DFT results

Crystal, Space group, System, experiment, Method, Remark, Result
CdZr3C2, P6_3/mmc, -, -, r²SCAN, -, volume 16.7 Å3/atom
Sc3As2Te, P-3m1, -, -, PBEsol, -, volume 21.4 Å3/atom
CrS, P63/mmc, -, volume = 14.81 Å³/atom (diffraction), SevenNet-0 (machine-learned potential), not the ground state, volume 14.6 Å3/atom
RhCo2Ni, Pmm2, -, -, rMS-RPBEl, -, calculated band gap E_g 0.00 eV
TiGaH6, R-3m, -, -, LDA, -, calculated band gap E_g 0.00 eV
skippenite (Bi2Se2Te), R-3m, +3% biaxial strain in the (11-20) plane, unstrained Bi2Se2Te (R-3m): volume = 29.43 Å³/atom (diffraction), HSE06+D3, -, volume 32.4 Å3/atom
Na2InBiI6, R3, +0.5% biaxial strain parallel to (0001), -, HSE06, -, cell parameter a 8.158 Å; c-axis lattice parameter 22.33 Å; mass per unit volume 4.379 g/cm³; mean nearest-neighbor separation 3.154 Å; minimum distance from In to its nearest neighbors 3.421 Å; first-shell In bond distance (max.) 3.497 Å
SnPd2SeS2, C2/m, -, -, PET-OMat-S (machine-learned potential), -, G_VRH 18.72 GPa; VRH Young's modulus 47.94 GPa; Poisson's ratio from the Hill-averaged bulk and shear moduli 0.281; v_L (polycrystal) 3.159 km s⁻¹; polycrystalline transverse sound velocity 1.745 km s⁻¹; θ_D from the mean sound velocity 208.6 K